BaCd4La (F-43m) was studied in PBEsol, where its volume equals 26 Å³/atom.

A 2D slab of Sn$_{2}$HfTe$_{3}$S$_{2}$Se (biaxially strained in plane by +0.5%) was studied in PBE, where its work function equals 5.5 eV.

VTa$_{5}$C$_{2}$N$_{4}$ (Cm) was studied in PBE, where its volume equals 12 Å³/atom.

Within revPBE, Ni$_{6}$ZrHf (P$\bar{6}$m2) (+2% strain applied along the [11$\bar{2}$0] axis) is found to have a density of states within about 0.2 eV of the Fermi level of 0.260 states/eV per atom.

NbTaAg$_{2}$O$_{6}$ (R3) was studied in SevenNet-l3i5 (machine-learned potential), where its energy of formation equals -1.9 eV/atom.

Within PBEsol, Li2La2Ti3O10 (I4/mmm) (at 16 GPa) is found to have a change in volume of -11.58 %.

B2 AgMg (Pm$\bar{3}$m) was studied in PBE+D2, where its elastic constant C44 equals 48.22 GPa, its Poisson's ratio (Hill average) equals 0.288, its longitudinal speed of sound in a polycrystal equals 4.434 km/s, its transverse speed of sound in a polycrystal equals 2.418 km/s and its elastic Debye temperature equals 301.6 K. Experiment gives it a C44 of 51.7 GPa (beta', single crystal, 77 K).

Within GW (G0W0@PBE), AlGaN$_{2}$ (R$\bar{3}$m) is found to have a computed band gap of 3.7 eV.

Within r2SCAN+rVV10, CuInO2 (P4mm) (on the lattice of CuGaO2) is found to have a density of states within about 0.2 eV of the Fermi level of 0.303 states/eV per atom and a mean Fermi velocity of 5.538 10⁵ m/s.

BAlAsSb (P3m1) was studied in PBEsol, where its lattice constant a equals 3.761 Å, its lattice constant c equals 6.688 Å, its density equals 4.752 g/cm³ and its mean distance to the nearest neighbour equals 2.312 Å.

Within PBE+D3, Sn$_{4}$In$_{2}$CuAu (P$\bar{3}$m1) (under biaxial strain of -2.4% in the (10$\bar{1}$0) plane, other dimensions fixed) is found to have a computed band gap of 0.0 eV.

Within PBE, rhombohedral HoNi3Ge7 (R-3c) is found to have a volume of 16 Å³/atom.

Within PBEsol, olivine lithium iron phosphate (+1.5% strain along [100], no Poisson relaxation) (remark: not the ground state) is found to have a largest spin moment on one atom of 3.587 μB, an energy relative to the unstrained cell of 0.718 meV/atom and a uniaxial stress, positive in tension of 2.083 GPa. Experimentally, unstrained LiFePO4 (olivine, orthorhombic, Pnma) has an ordered moment of 4.09 μB (for Fe, quoted from earlier work).

HgAg$_{5}$SbO$_{6}$ (P$\bar{3}$1c) (biaxially strained by -2.4% in the (11$\bar{2}$0) plane) was studied in MACE-MPA-0 (machine-learned potential), where its volume equals 15 Å³/atom.

Within PBEsol, Ga$_{3}$NAs$_{2}$ (P3m1) is found to have an elastic constant C33 of 180.2 GPa, an elastic constant C44 of 39.58 GPa, a Poisson's ratio (Hill average) of 0.300, a Vickers hardness (empirical estimate) of 5.787 GPa, a longitudinal speed of sound in a polycrystal of 4.936 km/s and a transverse speed of sound in a polycrystal of 2.639 km/s.

Cd$_{2}$SeTe (R3m) (biaxially strained by -1.2% in the (0001) plane) was studied in PBE (remark: doubtful: the gap is so narrow that the bands may be crossed or inverted), where its computed band gap equals 0.1 eV.

Within r2SCAN, GeSe2 (Pa-3) (remark: doubtful: it includes the strain energy of another functional's geometry) is found to have an energy relative to the Fdd2 structure of 265.2 meV/atom.

Within LDA, rhombohedral BaTiO3 (R3m) (-1.5% uniaxial strain along [0001]) is found to have a computed smallest direct gap of 2.843 eV. In experiments on unstrained BaTiO3 (P4mm), the smallest direct gap is 3.05 eV (298 K, optical absorption).

Within PBE, Zn$_{2}$CdMgS$_{4}$ (P3m1) (+1.5% strain along [11$\bar{2}$0], no Poisson relaxation) is found to have a mean distance to the nearest neighbour of 2.405 Å, a shortest distance from Zn to its first shell of neighbours of 2.353 Å and a longest distance from Zn to its first shell of neighbours of 2.427 Å.

A 2D slab of MoSSe was studied in LDA (remark: doubtful), where its ionization energy equals 6.2 eV.

SiMoN$_{2}$ (P3m1) was studied in PBE, where its energy of formation equals -0.6 eV/atom.

ZrSnSr$_{2}$O$_{6}$ (Fm$\bar{3}$m) was studied in HSE06@PBE, where its computed smallest direct gap equals 5.896 eV.

HgCdS$_{2}$ (P$\bar{4}$m2) (-2% strain applied along the [110] axis) was studied in PBEsol (remark: without LO-TO splitting), where its top optical phonon equals 281 cm-1.

Within PBEsol, GaAl4As4P (R3m) is found to have a volume of 22 Å³/atom.

Within vdW-DF-cx, TiWS$_{2}$Se$_{2}$ (P3m1) (at a pressure of 1.5 GPa) is found to have a density of states within about 0.2 eV of the Fermi level of 0.311 states/eV per atom.

Within LDA, hcp Co (P63/mmc) is found to have a volume of 10 Å³/atom. In experiments on it, the volume is 11.07 Å³/atom (diffraction).

GaCaLi (P$\bar{6}$m2) (biaxially strained by -2.4% in the (0001) plane) was studied in PET-OMat-S (machine-learned potential), where its energy relative to the unstrained cell equals 4.820 meV/atom and its mean in-plane stress, positive in tension equals -1.279 GPa.

Within r2SCAN+rVV10, M'-yttrium tantalate (P2/c) (relaxed from the Pc structure) (remark: doubtful: it includes the strain energy of another functional's geometry) is found to have an energy of formation of -3.7 eV/atom. As measured, it has a formation enthalpy of -2067 kJ/mol (M' monoclinic, powder, 298 K, oxide melt solution calorimetry with literature oxide enthalpies).

Within PBE, Ni$_{4}$Zr$_{3}$Si$_{6}$ (I4/mmm) is found to have a lattice constant a of 3.731 Å and a lattice constant c of 27.41 Å.

A sheet of VO2 was studied in LDA, where its net moment equals 0.3 μB/atom.

Within PBE, Ni$_{3}$IrFe$_{2}$B$_{6}$ (Amm2) is found to have a computed band gap of 0.0 eV.

Sn2GeSeTe2 (P-3m1) (+1.6% biaxial strain in the (0001) plane, other dimensions held) was studied in PET-OMAD-S (machine-learned potential), where its energy relative to the unstrained cell equals 4.371 meV/atom and its mean in-plane stress, positive in tension equals 1.581 GPa.